Formula	Space group	System	Theory	Remark	Theoretical E_g [eV]	experiment
Rb2NaMnO4	P21/m	(010) surface, 8.9 Å film	HSE06 hybrid DFT	-	3.17	-
tetragonal YTi2S4I	No. 123	(101) surface plane, thickness t = 12.4 Å	r2SCAN meta-GGA	-	0.00	-
rhombohedral Mg8Ag6Sn	No. 148	(10-11) surface plane, thickness t = 12.8 Å	HSE06 hybrid DFT	-	0.00	-
orthorhombic Sr2Te5Se	No. 35	-	B3LYP	-	1.65	-
KPdH	Cmcm	-	DFT-LDA	-	0.79	-
LaAg2Zn2	-	(100) film, film thickness ~8 Å, plane indexed on the ordered lattice, Au replacing the outermost Ag atoms	r2SCAN meta-GGA	-	0.00	-
InGa4P2As3	I-4m2	(100) surface, 4.0 Å film	HSE06 hybrid DFT	-	2.18	-
triclinic TaW	No. 2	(001) surface plane, thickness t = 9.1 Å	HSE06 hybrid DFT	-	0.00	-
PbCd2HgSe4	I-42m	-	SOGGA	-	1.15	-
monoclinic Mo2Co3Rh3	No. 6	-	PBEsol+DMFT	-	0.00	-
rhombohedral LaYAsSb	No. 160	-	HSE06 hybrid DFT	-	0.00	-
monoclinic BaSF	No. 12	(100) surface plane, thickness t = 11.7 Å	DFT-LDA	-	1.98	bulk BaSF (C2/m): band gap = 2.7 eV (optical reflectance)
hexagonal Ta3AsP2	No. 187	-	HISS	-	0.00	-
rhombohedral Y3AlO	No. 166	-	vdW-DF2	-	0.00	-
rhombohedral Mn2Fe4Ni	No. 166	(0001) surface plane, thickness t = 13.9 Å	r2SCAN meta-GGA	-	0.00	-
monoclinic MgBrAt	No. 12	sheet, number of layers: 1	r2SCAN+D4+SOC	-	3.14	-
tetragonal YCu4P2	No. 136	(001) surface plane, thickness t = 7.5 Å	HSE06 hybrid DFT	-	0.00	-
monoclinic Rb2Te5	No. 12	-	GGA-PBEsol	doubtful: the gap is so narrow that the bands may be crossed or inverted	0.02	-
rhombohedral BaMgAuZn	No. 160	(11-20) surface plane, thickness t = 9.4 Å	GGA-PBEsol	-	0.00	-
tetragonal YScAgCu	No. 99	-	HSE06 hybrid DFT	-	0.00	-
tetragonal Sc2Pt11AuIn2	No. 139	-	r2SCAN meta-GGA	-	0.00	-
tetragonal SrAu2P	No. 119	-	rVV10	-	0.00	-
orthorhombic Pb2CdS3	No. 63	(001) surface plane, thickness t = 11.7 Å	MS1	-	1.39	-
tetragonal YTi2Ga2	No. 139	-	PBEsol+SOC	-	0.00	-
Ge4Se3Te	P21/m	-	HSE12s	-	1.08	-
rhombohedral V3Mo2	No. 166	(11-20) surface plane, thickness t = 6.3 Å	r2SCAN meta-GGA	-	0.00	-
monoclinic potassium hexafluoroarsenate(V)	No. 12	(010) surface plane, thickness t = 11.5 Å	r2SCAN meta-GGA	-	6.64	-
BaZn2InSn	-	(100) film, film thickness ~9 Å, plane indexed on the ordered lattice, Ag replacing the outermost In atoms	vdW-DF-C09	-	0.00	-
tetragonal Mg2NbPd3	No. 123	-	HSE06 hybrid DFT	-	0.00	-
cubic LaScAgGa	No. 216	(110) surface plane, thickness t = 12.6 Å	GGA-PBEsol	-	0.00	-
monoclinic InGaTe3	No. 14	(001) surface plane, thickness t = 16.6 Å	HSE06 hybrid DFT	-	1.46	-
tetragonal Rh4Al	No. 87	(110) surface plane, thickness t = 8.4 Å	HSE06 hybrid DFT	-	0.00	-